We ran GGA-PBEsol on SnGaCa in P6<sub>3</sub>/mmc, #194 (2 GPa) and found that its calculated bandgap is 0.00 eV. When melilite-type MgCa<sub>2</sub>Si<sub>2</sub>O<sub>7</sub> is calculated with vdW-DF2, the calculated bandgap is 4.62 eV. In experiments on MgCa2Si2O7 (P-421m), the optical gap is 7.0 eV (roughly, between 10 K and room temperature, from the excitation spectra of Eu²⁺). We ran SCAN on w-InN (+2.25% biaxial strain in (0001), no Poisson relaxation) (remark: doubtful: the gap is so narrow that the bands may be crossed or inverted) and found that its calculated bandgap is 0.02 eV. Experiment gives unstrained InN (wurtzite, P63mc) a band gap of 0.7 eV (298 K, approximate). We ran mBEEF on Sn<sub>4</sub>Cu<sub>4</sub>Pt<sub>3</sub>NiSc<sub>4</sub> in P-43m, #215 (under biaxial strain of +1% in the (001) plane) and found that its calculated bandgap is 0.00 eV.